Calculated properties

Q: What does r2SCAN+rVV10 give for BeBr2 in Ibam?
A: The formation energy from the elements is -1.14 eV atom⁻¹.
Experiment gives it a formation enthalpy of -353.5 kJ/mol, or -1.221 eV/atom (298.15 K).

Task: estimate the r2SCAN+rVV10 result for Pb4Ga4GeS12 in #114.
Answer: atomic volume 23.4 Å³ per atom
As measured, Pb4Ga4GeS12 (P-421c) has a volume of 23.43 Å³/atom (293 K, diffraction).

Task: estimate the PBE0 result for β-MnS in #216.
Answer: frequency of the q = 0 transverse optical mode 279 cm⁻¹

Task: estimate the HSEsol result for CdI2-type CoBr2.
Answer: incompressibility 14 GPa
As measured, CoBr2 (P-3m1) has a bulk modulus of 24.9 GPa.

Task: estimate the HSE06 result for orthorhombic LaFeO3 in #62.
Answer: Fe spin magnetic moment ms 3.97 μB
Experimentally, it has an ordered moment of 4 μB (for Fe, 290 K, neutron powder diffraction).

Q: What does HSE06 give for cubic In2O3 (structure from r2SCAN relaxation) (remark: on the structure from r²SCAN)?
A: The ε∞ is 4.04.
When it is measured, the electronic permittivity is 3.95.

Q: What does HSE06 give for La3LuSe6 in Pnnm?
A: The formation energy from the elements is -2.24 eV atom⁻¹.

Task: estimate the r2SCANh result for C15 CePt2.
Answer: atomic volume 19.5 Å³ per atom

Q: What does revPBE give for ErPt2 Laves phase?
A: The formation energy from the elements is -1.09 eV atom⁻¹.
When it is measured, the formation enthalpy is -323.3 kJ/mol, or -1.117 eV/atom (powder, direct synthesis calorimetry).

Task: estimate the r2SCAN result for BaAl4Se7 in #7.
Answer: atomic volume 26.7 Å³ per atom
When BaAl4Se7 (Pc) is measured, the volume is 25.32 Å³/atom (93 K, diffraction).

Q: What does r2SCANh give for Rb5Li6B11O22 in C2?
A: The cell length a is 11.614 angstrom, the b-axis lattice constant is 7.093 angstrom, the c lattice constant is 13.735 angstrom and the unit-cell angle β is 107.01 deg.

Q: What does rVV10 give for YFe3 in #166?
A: The cell length a is 5.089 angstrom and the c lattice constant is 24.299 angstrom.
As measured, it has a = 5.133, c = 24.6 Å (PuNi3 type).